Simulation summary

With MACE-MPA-0+D3(BJ) (machine-learned potential), we obtain for C5H5N3O (P-1) (under 2 GPa pressure) a volume per atom of 9.0 Å3/atom. Experiment gives C5H5N3O (P-1) at ambient pressure a volume of 9.62 Å³/atom (122 K, diffraction).